According to PET-MAD-S 1.6+D3(BJ) (machine-learned potential), Cd2Zn3SeTe4 in R3m (at 2 GPa) has a V/N of 28.2 Å³/atom.
According to PBE, a sheet of InI3 has an ionization potential of 6.43 eV.
According to PET-OMAD-S (machine-learned potential), Al₃As₂Sb in P3m1, no. 156 has a bulk modulus B of 61 GPa.
At the PBE level, Ag₂In₂Sn in Cm, no. 8 (+1% biaxial strain parallel to (100)) shows a V/N of 23.1 Å³/atom.
At the PBE level, PbSi₅N₈ in Pm, no. 6 shows a CBM effective mass of 0.57 mₑ.
According to LDA, W₄Se₅Te₃ in P3m1, no. 156 has a computed energy band gap of 0.46 eV.
At the PBE+U level, SrEu₂BiSb₄ in I4/mcm, no. 140 shows a formation energy of -0.59 eV per atom.
According to PBE, Mo₂SbS₂ in P2₁/m, no. 11 (under uniaxial strain of -1% in the [001] direction) has a V/N of 19.2 Å³/atom. As measured, unstrained Mo2SbS2 (P21/m) has a volume of 18.68 Å³/atom (diffraction).
According to LDA, CsPbSnCl₅ in Fmmm, no. 69 has a CBM effective mass of 0.51 mₑ.
At the LDA level, NiAs-type niobium(II) sulfide (remark: without LO-TO splitting) shows a top zone-centre optical mode of 408 cm⁻¹.
At the PBEsol level, InGaN2 in P3m1 shows an a-axis lattice constant of 3.354 Å, a cell parameter along the c axis of 5.500 Å, a density of 6.587 g cm⁻³, an average distance from each atom to its closest neighbor of 1.993 Å, a smallest first-neighbour distance of gallium of 1.923 Å and a maximum distance from Ga to its first-shell neighbors of 2.024 Å.
At the r2SCAN level, monteponite (cadmium(II) oxide) shows a density of 8.087 g cm⁻³, an average distance from each atom to its closest neighbor of 2.362 Å, an a-axis lattice constant of 4.725 Å and an average of the 6 shortest interatomic distances from the Cd site of 2.362 Å. Experiment gives it a density of 8.238 g/cm³ and a = 4.694 Å (298 K).
At the PBE0 level, Al₃PAs₂ in P3m1, no. 156 (pressure: 4 GPa) shows a computed energy band gap of 2.70 eV.
According to PBEsol, HfZrS₄ in I4̄m2, no. 119 has a bulk modulus B of 58 GPa.
According to optB88-vdW, ZnHfO3 in R3c (+3% shear strain between [11-20] and [0001]) has a CBM effective mass of 0.40 mₑ.
According to HSE06@PBE, Na₅LiSe₃ in P6̄2m, no. 189 (pressure: 2 GPa) has a computed smallest valence-to-conduction band gap at the same k-point of 1.789 eV.
According to revPBE+D3(BJ), hcp La in P63/mmc (remark: without LO-TO splitting) has a top zone-centre optical mode of 88 cm⁻¹.
At the PBE+D3(BJ) level, InTaAs2Cl2 in Pm (+1.6% biaxial strain in the (001) plane, other dimensions held) shows an average distance from each atom to its closest neighbor of 2.549 Å, a smallest first-neighbour distance of arsenic of 2.473 Å and a maximum distance from As to its first-shell neighbors of 2.667 Å.
According to PBEsol, K₂TaSbO₆ in P4/mmm, no. 123 (under uniaxial strain of +1% in the [110] direction) (remark: doubtful) has a directionally averaged hole effective mass (harmonic mean) of 1.203 mₑ.
At the HSE06@PBE level, WMoS₂Se₂ in P3m1, no. 156 (+2.4% biaxial strain parallel to (0001), zero out-of-plane strain) shows a computed energy band gap of 1.10 eV. In experiments on WMoS2Se2 (alloy, P63/mmc), the optical gap is 1.74 eV (nanostructure, UV-Vis absorbance).
At the r2SCAN level, AgCu3Se2 in R-3m shows a computed energy band gap of 0.00 eV.
At the PBEsol level, ZrGe₂SiO₈ in Amm2, no. 38 (remark: doubtful: it includes the strain energy of another functional's geometry) shows a ΔE relative to the Pmmm configuration of -22.41 meV atom⁻¹.
At the CHGNet 0.3.0 (machine-learned potential) level, cobalt(II) tantalate (CoTa₂O₆) in C2/m, no. 12 shows a V/N of 12.6 Å³/atom. In the lab, CoTa2O6 (P42/mnm) shows a volume of 11.43 Å³/atom (diffraction).
According to PBEsol, BaB₂ZrO₆ in R3̄, no. 148 has a CBM effective mass of 1.31 mₑ.